{"formula": "CS2 (carbon disulfide)", "sg": "#64", "case": "under an applied pressure of 4 GPa", "xc": "HSE06+D3(BJ)", "remark": "doubtful", "hole mass (harmonic mean over directions) [m_e]": 0.785}
{"formula": "Sr3Ge2O7", "sg": "#139", "case": "uniaxial strain ∥ [110]: +1.5%", "xc": "r2SCAN meta-GGA", "hole mass (harmonic mean over directions) [m_e]": 1.450, "energy relative to the unstrained cell [meV/atom]": 2.064, "uniaxial stress, positive in tension [GPa]": 3.855}
{"formula": "Pb3MgS4", "sg": "#123", "xc": "r2SCAN meta-GGA", "hole mass (harmonic mean over directions) [m_e]": 0.148}
{"formula": "Rb2TaSBr5", "sg": "#107", "xc": "r2SCAN meta-GGA", "remark": "doubtful", "hole mass (harmonic mean over directions) [m_e]": 1.302}
{"formula": "Li2Si3O7 (lithium trisilicate)", "sg": "#57", "case": "uniaxial strain ∥ [100]: -0.8%", "xc": "DFT (PBEsol)", "remark": "doubtful", "hole mass (harmonic mean over directions) [m_e]": 4.649}
{"formula": "SnS2", "sg": "R-3m", "case": "+1.5% biaxial strain in the (10-10) plane, other dimensions held", "xc": "vdW-DF", "remark": "doubtful", "hole mass (harmonic mean over directions) [m_e]": 1.232}
{"formula": "paraelectric PbBi2Ta2O9", "xc": "WC", "hole mass (harmonic mean over directions) [m_e]": 0.844}
{"formula": "K2BaSiSe4", "sg": "#121", "xc": "DFT (PBEsol)", "hole mass (harmonic mean over directions) [m_e]": 0.990}
{"formula": "Mg2Sn3ZnO6", "sg": "#6", "xc": "r2SCAN meta-GGA", "remark": "doubtful", "hole mass (harmonic mean over directions) [m_e]": 2.396}
{"formula": "C13H16Ru", "sg": "#19", "case": "under an applied pressure of 8 GPa", "xc": "vdW-DF-cx", "remark": "doubtful", "hole mass (harmonic mean over directions) [m_e]": 7.090}
{"formula": "CH7Al3O", "sg": "#2", "xc": "DFT-LDA", "hole mass (harmonic mean over directions) [m_e]": 1.090}
{"formula": "C6N6Se3", "sg": "P21/m", "xc": "rVV10", "hole mass (harmonic mean over directions) [m_e]": 0.689}
{"formula": "δ-gallium selenide", "case": "+4.5% shear, axes [1-100] and [11-20]", "xc": "GLLB-SC", "hole mass (harmonic mean over directions) [m_e]": 0.322, "lab value": "GaSe (P63mc): hole mass 2.16 m_e (film, 1 layer, in the basal plane, room-temperature ARPES)"}
{"formula": "SnZn5S3TeSe2", "sg": "#8", "xc": "WC", "hole mass (harmonic mean over directions) [m_e]": 0.385}
{"formula": "HgZn6Te7", "sg": "R3m", "xc": "DFT (PBEsol)", "hole mass (harmonic mean over directions) [m_e]": 0.197}
{"formula": "Pb3Hg2S3Te2", "sg": "#119", "case": "in the Cd3Hg2S3Te2 lattice", "xc": "r2SCAN meta-GGA", "hole mass (harmonic mean over directions) [m_e]": 1.056}
{"formula": "Pb4Sn3Te7", "sg": "#160", "xc": "vdW-DF-C09", "remark": "doubtful", "hole mass (harmonic mean over directions) [m_e]": 0.077}
{"formula": "LaYScAlO6", "sg": "R3", "case": "-1% uniaxial strain along [11-20]", "xc": "r2SCAN+rVV10", "remark": "doubtful", "hole mass (harmonic mean over directions) [m_e]": 1.825}
{"formula": "Ga2Te5 (digallium pentatelluride)", "sg": "#87", "case": "uniaxial strain ∥ [100]: +1%", "xc": "HSE06 hybrid DFT", "remark": "doubtful", "hole mass (harmonic mean over directions) [m_e]": 0.472}
{"formula": "Ga3Al5P7As", "sg": "#160", "xc": "DFT (PBEsol)", "hole mass (harmonic mean over directions) [m_e]": 0.358}
{"formula": "C10H12N2", "sg": "#14", "xc": "PBEsol+D3(BJ)", "hole mass (harmonic mean over directions) [m_e]": 2.286}
{"formula": "Ruddlesden-Popper Sr2TiO4", "sg": "I4/mmm", "case": "+4.5% shear strain between [110] and [001]", "xc": "r2SCAN meta-GGA", "remark": "doubtful", "hole mass (harmonic mean over directions) [m_e]": 1.529}
{"formula": "C20H10N2", "sg": "#2", "case": "under an applied pressure of 3 GPa", "xc": "PBEsol+D3", "hole mass (harmonic mean over directions) [m_e]": 2.167}
{"formula": "LiCdCl3", "sg": "#12", "xc": "rev-vdW-DF2", "remark": "doubtful", "hole mass (harmonic mean over directions) [m_e]": 1.411}